{"compound": "hcp copper", "system": "+0.75% biaxial strain in the (10-10) plane", "method": "GFN1-xTB (tight binding)", "cell volume per atom [Å^3/atom]": 14.1, "expt.": "unstrained Cu (Fm-3m): volume 11.81 Å³/atom (diffraction)"}
{"compound": "zinc-blende indium antimonide", "method": "LDA", "cell volume per atom [Å^3/atom]": 34.0, "expt.": "volume 33.98 Å³/atom (diffraction)"}
{"compound": "ZrNb2RuSi4", "space_group": "Pm", "method": "PET-OMAD-S (machine-learned potential)", "cell volume per atom [Å^3/atom]": 15.1}
{"compound": "Ag2CuSn", "space_group": "Pmm2", "system": "-0.5% uniaxial strain along [001]", "method": "PBEsol", "cell volume per atom [Å^3/atom]": 16.8}